Calculated properties

* D019 Fe3Ge in P63/mmc: r2SCAN mean atomic volume 12.3 Å³/atom [lab value: volume = 12.21 Å³/atom (diffraction)]
* VMo₂O₆ in P4₂/mnm, no. 136, gap: HSE06, wavelength: 193, period: 100, width: 30, height: 250: Meep, on r2SCAN+U (remark: a lower bound) WGP extinction ratio at 193 nm 60.9 dB
* wurtzite-stannite Cu₂MgSiS₄: r2SCAN low-frequency dielectric constant 8.0
* RbK₂Ho(PO₄)₂ in P3̄m1, no. 164: r2SCAN low-frequency dielectric constant 9.1
* KLiSe in P4/nmm, no. 129: r2SCAN heat of formation -1.41 eV atom⁻¹
* Pd5Au2Sn in I4/mmm: r2SCAN+rVV10 mean atomic volume 15.8 Å³/atom
* Sb₂TeS₂ in R3̄m, no. 166: strained cells' stresses (r2SCAN+rVV10) longitudinal elastic constant cl (input to AMSET) 62 GPa
* strontium gallate in Pnma, no. 62: HSE06 theoretical direct gap Eg^dir 4.68 eV
* EuCu₃O₄ in Pm3̄n, no. 223: r2SCAN+U mean atomic volume 11.4 Å³/atom
* NaInW2O8 in P2/c, gap: HSE06, wavelength: 589, thickness: 500: an independent-particle absorption spectrum (r2SCAN, shifted to HSE06's gap) theoretical absorption onset offset E_onset − Eg 0.05 eV, real part of the complex refractive index at 589 nm 2.11, optical birefringence at 589 nm 0.064
* Mg₂ZnAl₃ in R3̄m, no. 166: r2SCAN ρph(300 K) along the best-conducting direction (r2SCAN) 7.86 μΩ-cm
* CaBi2Nb2O9 in Cmc21: r2SCAN+rVV10 heat of formation -2.56 eV atom⁻¹
* Sr₃Cu₄As₄ in Immm, no. 71: Meep, on r2SCAN WGP extinction ratio at 248 nm 29.6 dB, WGP transmittance at 248 nm 45 %
* perovskite scandium chromite: r2SCAN+U (remark: without scattering by spins) lattice thermal conductivity along the a axis at 300 K from the Boltzmann transport equation with r2SCAN+U 6.71 W/(m K), b-axis κL at 300 K from the phonon BTE with r2SCAN+U 5.80 W/(m K), c-axis lattice thermal conductivity at 300 K from the Boltzmann transport equation with r2SCAN+U 5.40 W/(m K), r2SCAN+U Boltzmann-transport lattice thermal conductivity κl along the highest-κ direction at 300 K 6.71 W/(m K), average lattice thermal conductivity of the isotopically pure crystal at 300 K (BTE, r2SCAN+U) 6.01 W/(m K)
* MgNi₂Sb in Fm3̄m, no. 225: r2SCAN heat of formation -0.20 eV atom⁻¹
* Mn₃Co₄Sn in I4/mmm, no. 139: r2SCAN mean atomic volume 12.3 Å³/atom